Calculated properties

| formula | symmetry | case | method | remark | V/N [Å³/atom] | measured |
|---|---|---|---|---|---|---|
| WTiS2Se2 | P-6m2 | - | GFN1-xTB (tight binding) | - | 18 | - |
| Sb8Te3Se9 | Pm | +0.5% uniaxial strain along [010] | PBE+D3(BJ) | - | 28 | - |
| Nb2MoRu9 | P4/mmm | (110) in-plane biaxial strain of -4.5% | DFT (r2SCAN) | - | 14 | - |
| Sc3Si2N3O4 | I-4m2 | - | DFT (r2SCAN) | - | 9 | - |
| WGeSi | Cmmm | -2.4% biaxial strain in the (001) plane | SevenNet-l3i5 (machine-learned potential) | - | 14 | - |
| cubic mercury(II) telluride | F-43m | at a pressure of 1 GPa | Stillinger-Weber (force field) | - | 33 | HgTe (F-43m) at ambient pressure: volume = 33.85 Å³/atom (diffraction) |
| Hf2ZrTiN4 | Cmmm | at a pressure of 2 GPa | DFT (PBEsol) | - | 11 | - |
| CsBe2BO3F2 | R32 | - | DFT (r2SCAN) | - | 14 | volume = 13.58 Å³/atom (293 K, diffraction) |
| HfTi3Al2C2 | P3m1 | - | DFT (PBE) | - | 15 | - |
| Na3SbO3 | I-43m | - | DFT (PBEsol) | - | 15 | - |
| Ge2Si5C5 | Cm | - | MACE-MPA-0 (machine-learned potential) | doubtful: it relaxed to a cell whose proportions differ from the given one's by over 8% | 13 | - |
| C16 Zr2Ni | I4/mcm | - | EAM (force field) | - | 18 | volume = 18.47 Å³/atom (diffraction) |
| BaSrIrO4 | I4mm | - | DFT (PBE) | - | 15 | - |
| rutile-type zirconium(IV) oxide | P42/mnm | - | DFT (PBEsol) | - | 13 | ZrO2 (P21/c): volume = 11.88 Å³/atom (diffraction) |
| CuNb | Pm-3m | - | PET-OMat-S (machine-learned potential) | - | 15 | - |
| Ga5N2As3 | I-4m2 | - | DFT (LDA) | - | 17 | - |
| ZrWPBr | Pmm2 | - | DFT (PBE) | - | 25 | - |
| SnCSi6 | R3m | - | DFT (PBE) | - | 19 | - |
| In3GaTe2Se2 | P3m1 | - | PBE+D3(BJ) | - | 31 | - |
| RuGe | Pm-3m | - | DFT (PBEsol) | - | 14 | - |
| InAl3P2As2 | Pmm2 | (010) in-plane biaxial strain of +1.5% | MACE-MPA-0 (machine-learned potential) | - | 24 | - |
| Mg2Al5 | I4/mmm | [110] axis strained uniaxially by -2.4% | DFT (PBEsol) | - | 17 | - |
| VAlO3 | R-3 | (0001) in-plane biaxial strain of -3% | MACE-MPA-0 (machine-learned potential) | - | 9 | - |
| MnCu4Zn | P63mc | - | DFT (PBE) | - | 13 | - |
| Mg4ZnO5 | I4/m | - | DFT (r2SCAN) | - | 9 | - |
| Cs2LaYZn2Te6 | C2/m | -1% uniaxial strain along [001] | PET-OMat-S (machine-learned potential) | - | 39 | - |
| WMoN2 | P-3m1 | +3% uniaxial strain along [0001] | DFT (PBE) | - | 10 | - |
| Ta2S5 | P2/m | at a pressure of 3 GPa | PET-MAD-S 1.6 (machine-learned potential) | - | 23 | - |
| ordered GaP0.5Sb0.5 | P-4m2 | - | DFT (r2SCAN) | - | 24 | - |
| akimotoite (magnesium metasilicate) | - | (0001) in-plane biaxial strain of +3% | BLYP | - | 10 | unstrained MgSiO3 (R-3): volume = 8.75 Å³/atom (diffraction) |
| NiGaAs | F-43m | - | DFT (PBEsol) | - | 15 | - |
| wurtzite boron monoarsenide | - | - | PW91 | - | 14 | BAs (F-43m): volume = 13.63 Å³/atom (diffraction) |